Calculated properties

With r2SCAN meta-GGA, we obtain for body-centered tetragonal In a density of states within about 0.2 eV of the Fermi level of 0.425 states/eV per atom, a mean Fermi velocity of 15.77 10⁵ m/s, a Drude plasma energy (mean over directions) of 10.85 eV, a Drude plasma energy (in the basal plane) of 11.09 eV, a Drude plasma energy (along c) of 10.36 eV and a resistivity times mean free path, ρλ (mean over directions) of 7.110 10⁻¹⁶ Ω m². When In (I4/mmm) is measured, the plasma energy is 10.9 eV (unrestricted Drude plus two-Lorentz fit).
With rev-vdW-DF2, we obtain for trigonal Ru2Ir (P-3m1, no. 164) a density of states within about 0.2 eV of the Fermi level of 0.950 states/eV per atom, a mean Fermi velocity of 5.903 10⁵ m/s, a Drude plasma energy (mean over directions) of 9.136 eV, a Drude plasma energy (in the basal plane) of 9.777 eV, a Drude plasma energy (along c) of 7.694 eV and a resistivity times mean free path, ρλ (mean over directions) of 4.288 10⁻¹⁶ Ω m².
Calculations on CsCl-type ZrRu with r2SCAN meta-GGA yield a density of states within about 0.2 eV of the Fermi level of 0.258 states/eV per atom, a mean Fermi velocity of 7.454 10⁵ m/s, a Drude plasma energy (mean over directions) of 4.758 eV and a resistivity times mean free path, ρλ (mean over directions) of 17.57 10⁻¹⁶ Ω m².
With DFT (PBE), we obtain for trigonal In3STe2 (P-3m1, no. 164) (in the Pb3STe2 lattice) a density of states within about 0.2 eV of the Fermi level of 0.521 states/eV per atom.
Calculations on hexagonal Pd3Cu3Sn2 (P-6m2, no. 187) with AM05 yield a density of states within about 0.2 eV of the Fermi level of 0.407 states/eV per atom.
Calculations on fluorite-type PtGa2 (Fm-3m) (-1% biaxial strain in the (110) plane) with DFT (PBE) yield a density of states within about 0.2 eV of the Fermi level of 0.372 states/eV per atom, a mean Fermi velocity of 10.65 10⁵ m/s and a mean in-plane stress, positive in tension of -1.206 GPa.
Calculations on fluorite-type AuIn2 (ε_[001] = +1%, uniaxial) with r2SCAN meta-GGA yield a density of states within about 0.2 eV of the Fermi level of 0.329 states/eV per atom, a mean Fermi velocity of 12.11 10⁵ m/s, an energy relative to the unstrained cell of 0.013 meV/atom and a uniaxial stress, positive in tension of 0.257 GPa.
Calculations on γ-MoC with revPBE yield a density of states within about 0.2 eV of the Fermi level of 0.210 states/eV per atom, a mean Fermi velocity of 5.662 10⁵ m/s, a Drude plasma energy (mean over directions) of 4.129 eV, a Drude plasma energy (in the basal plane) of 4.281 eV, a Drude plasma energy (along c) of 3.807 eV and a resistivity times mean free path, ρλ (mean over directions) of 16.70 10⁻¹⁶ Ω m².
Calculations on hcp Lu (8 GPa) with DFT (PBE) yield a density of states within about 0.2 eV of the Fermi level of 1.547 states/eV per atom.
Calculations on fluorite-type LuH2 (biaxial ε_∥ = +2.25%, (001) plane) with DFT-LDA yield a density of states within about 0.2 eV of the Fermi level of 0.197 states/eV per atom, a mean Fermi velocity of 7.004 10⁵ m/s, a Drude plasma energy (mean over directions) of 5.076 eV, a Drude plasma energy (in the basal plane) of 5.107 eV, a Drude plasma energy (along c) of 5.013 eV and a resistivity times mean free path, ρλ (mean over directions) of 13.73 10⁻¹⁶ Ω m².
With DFT (PBE), we obtain for Mo2AsP (P-6m2) a density of states within about 0.2 eV of the Fermi level of 0.458 states/eV per atom and a mean Fermi velocity of 5.430 10⁵ m/s.
Calculations on ScAuGe (P63mc) (at 5 GPa) with DFT (PBEsol) (remark: doubtful) yield a density of states within about 0.2 eV of the Fermi level of 0.192 states/eV per atom and a resistivity times mean free path, ρλ (along c) of 59.84 10⁻¹⁶ Ω m².
With DFT-LDA, we obtain for hexagonal TiMoSiC (P63mc, no. 186) a density of states within about 0.2 eV of the Fermi level of 0.385 states/eV per atom.
Calculations on cubic HfZn2 (Fd-3m, no. 227) (in the HfW2 lattice) with RPBE yield a density of states within about 0.2 eV of the Fermi level of 1.198 states/eV per atom.
Calculations on TiTaMo2 (P4mm) with r2SCAN meta-GGA yield a density of states within about 0.2 eV of the Fermi level of 0.986 states/eV per atom, a mean Fermi velocity of 4.478 10⁵ m/s, a Drude plasma energy (mean over directions) of 6.273 eV, a Drude plasma energy (in the basal plane) of 6.732 eV, a Drude plasma energy (along c) of 5.235 eV and a resistivity times mean free path, ρλ (mean over directions) of 6.505 10⁻¹⁶ Ω m².
With DFT (PBE), we obtain for hexagonal TaInS2 (P-6m2, no. 187) a density of states within about 0.2 eV of the Fermi level of 0.376 states/eV per atom and a mean Fermi velocity of 4.896 10⁵ m/s.
With DFT (PBEsol), we obtain for AgAl3 (I4/mmm) a density of states within about 0.2 eV of the Fermi level of 0.341 states/eV per atom, a mean Fermi velocity of 12.75 10⁵ m/s, a shear modulus (Hill average) of 25.77 GPa, a Young's modulus (Hill average) of 70.68 GPa, an elastic constant C11 of 155.7 GPa and an elastic constant C12 of 65.75 GPa.
With PW91, we obtain for rutile-type RuO2 (+3% (001) biaxial strain, out-of-plane dimension fixed) a density of states within about 0.2 eV of the Fermi level of 0.641 states/eV per atom.
Calculations on rock-salt YAs (Fm-3m, no. 225) with r2SCAN meta-GGA yield a density of states within about 0.2 eV of the Fermi level of 0.078 states/eV per atom, a shear modulus (Hill average) of 57.45 GPa, a Young's modulus (Hill average) of 139.6 GPa, an elastic constant C11 of 190.3 GPa, an elastic constant C12 of 27.39 GPa and an elastic constant C44 of 45.33 GPa.
With r2SCAN meta-GGA, we obtain for NaHg2 (Fd-3m) (on the lattice of NaAg2) a density of states within about 0.2 eV of the Fermi level of 0.316 states/eV per atom.
Calculations on trigonal TiCu (P3m1, no. 156) with r2SCAN meta-GGA yield a density of states within about 0.2 eV of the Fermi level of 0.842 states/eV per atom, a mean Fermi velocity of 2.078 10⁵ m/s, an elastic constant C11 of 110.6 GPa, an elastic constant C12 of 108.0 GPa, an elastic constant C13 of 106.1 GPa and an elastic constant C33 of 214.2 GPa.
Calculations on fcc Ir (2.5 GPa) with rev-vdW-DF2 yield a density of states within about 0.2 eV of the Fermi level of 0.936 states/eV per atom, a mean Fermi velocity of 7.750 10⁵ m/s, a Drude plasma energy (mean over directions) of 10.55 eV and a resistivity times mean free path, ρλ (mean over directions) of 3.701 10⁻¹⁶ Ω m². In experiments on Ir (Fm-3m), the product of resistivity and mean free path is 3.8 10⁻¹⁶ Ω m² (film, 295 K, by Fuchs' model, Fuchs-Sondheimer fit of resistivity against thickness).
With vdW-DF-cx, we obtain for Ti2CGe MAX phase (P63/mmc) (at 9 GPa) (remark: doubtful) a density of states within about 0.2 eV of the Fermi level of 0.363 states/eV per atom.
With DFT (PBE), we obtain for hexagonal TaC2 (P6/mmm, no. 191) a density of states within about 0.2 eV of the Fermi level of 0.456 states/eV per atom and a mean Fermi velocity of 7.524 10⁵ m/s.